Sn₃SiO₈ (R3̄, No. 148) | PBEsol | K0 234 GPa
Zr₃Mo₂AlN₆ (P3m1, No. 156), +1.5% uniaxial strain along [0001] | PET-OMAD-S (machine-learned potential) | strain energy per atom 3.358 meV atom⁻¹ | uniaxial tensile stress (negative in compression) 7.016 GPa
TaFeGe (P6̄2m, No. 189), no spin | PBEsol | lattice parameter along the a axis 6.190 Å | cell length c 3.745 Å | ρ_calc 12.40 g/cm^3 | mean nearest-neighbor separation 2.472 Å
Cs₃KRb₂Cl₃Br₃ (Cmm2, No. 35), +2.4% biaxial strain in the (010) plane | PET-OMat-S (machine-learned potential) | strain energy per atom 2.890 meV atom⁻¹ | mean in-plane normal stress in the tension-positive convention 0.497 GPa
HfZr₃O₈ (P2, No. 3) | PBE (remark: doubtful) | direction-averaged hole mass mh (harmonic mean) 2.707 m_0
ideal beta-cristobalite germanium(IV) oxide, -1% biaxial strain in the (110) plane | rigid-ion Morse (force field) | strain energy per atom 2.255 meV atom⁻¹ | mean in-plane normal stress in the tension-positive convention -1.724 GPa
InGa₂N₃ (Imm2, No. 44) | r2SCAN | ρ_calc 6.455 g/cm^3 | mean nearest-neighbor separation 1.980 Å | lattice parameter along the a axis 3.286 Å | length of lattice vector b 9.907 Å | cell length c 4.683 Å | ⟨dNN⟩ (N site, 4-fold coordination) 2.025 Å
CsMoMn3O9 (P-6c2) | PBE+U | calculated gap between occupied and unoccupied bands at the sampled k-points (may overestimate the band gap, reported as 0 below 0.1 eV) 0.00 eV
In₂PSb (R3m, No. 160), at 4 GPa | r2SCAN (remark: doubtful) | mean density of states in a window of roughly ±0.2 eV centred on EF 0.015 states/eV per atom
Tl₂BrCl (P4/mmm, No. 123) | PET-MAD-S 1.6 (machine-learned potential) | elastic stiffness c44 6.48 GPa | polycrystalline Poisson's ratio ν (Hill average) 0.325 | longitudinal wave velocity of the polycrystalline aggregate 2.179 km/s | transverse sound velocity vt of the polycrystalline aggregate 1.109 km/s | Debye temperature from elastic wave velocities 118.7 K
ZnC2Se2 (Pc), at 8 GPa | PET-MAD-S 1.6 (machine-learned potential) | mean atomic volume 14 A^3/atom
In3GaO6 (R3) | WC (remark: doubtful: it includes the strain energy of another functional's geometry) | formation energy per atom -1.7 eV/atom
GeSi7 (R3m), -2.25% biaxial strain in the (0001) plane | PBEsol | calculated direct gap Eg,dir 1.569 eV
HgZnSe₂ (P3m1, No. 156), -1.6% biaxial strain in the (10-10) plane | PBEsol | strain energy per atom 3.596 meV atom⁻¹ | mean in-plane normal stress in the tension-positive convention -1.365 GPa
indium trifluoride (R3̄c, No. 167), at 10 GPa | PET-MAD-S 1.6 (machine-learned potential) | mean atomic volume 12 A^3/atom; vs experimental value: InF3 (R-3c) at ambient pressure: volume = 15.19 Å³/atom (diffraction)
Fe₃Ir₄Ni₂Si₃ (P3̄m1, No. 164) | PBE | ρ_calc 12.36 g/cm^3 | mean nearest-neighbor separation 2.433 Å | lattice parameter along the a axis 4.153 Å | cell length c 10.23 Å | mean first-shell distance ⟨R⟩ for the Ir site 2.659 Å